Q: What does HSE06 give for ordered Ga0.25Al0.75N (space group Pmn21, No. 31)?
A: The calculated direct band gap is 4.97 eV.
Measurements on Ga0.25Al0.75N (alloy, wurtzite, P63mc) find a band gap of 5.25 eV (film, 300 K, deep-UV photoluminescence).

Task: estimate the r2SCAN result for KNa2BO3 (space group Pmmn).
Answer: mass density 2.56 g/cm3, decomposition energy ΔEd (compound minus competing phases) 42 meV atom⁻¹ and cohesive energy per atom 4.64 eV/atom

Q: What does r2SCAN give for LiRaSF (space group P4/nmm, No. 129)?
A: The optical dielectric constant calculated with r2SCAN is 3.60.

Task: estimate the TASK result for diyttrium tritelluride (space group Pnma, No. 62).
Answer: calculated Eg^dir − Eg (TASK) 0.00 eV

Q: What does r2SCAN give for KGdPd6 (space group P4/mmm, No. 123)?
A: The calculated energy gap is 0.0 eV.

Q: What does r2SCAN give for KCuH2 (space group Immm, No. 71)?
A: The V/N is 16 Å³/atom.

Q: What does r²SCAN+rVV10 give for GdBiI6 (space group P-31c, No. 163)?
A: The formation energy is -1.1 eV/atom.

Q: What does r²SCAN+rVV10 give for FeRuF6 (space group R-3, No. 148)?
A: The V/N is 12 Å³/atom.

Task: estimate the r2SCAN result for KUO3 (space group Pm-3m, No. 221).
Answer: formation energy -3.2 eV/atom
When KUO3 (Pm-3m) is measured, the formation enthalpy is -1522.9 kJ/mol (powder, 298.15 K, solution calorimetry).

Q: What does r2SCAN give for Zr6RuSn2 (space group P-6, No. 174)?
A: The formation energy is -0.4 eV/atom.

Task: estimate the mBJ result for calcium metaborate (space group C2/c, No. 15).
Answer: calculated minimum direct gap minus fundamental gap with the modified Becke–Johnson potential 0.14 eV

Task: estimate the r2SCAN result for Ta2Co5Ir (space group P4/mmm, No. 123).
Answer: V/N 12 Å³/atom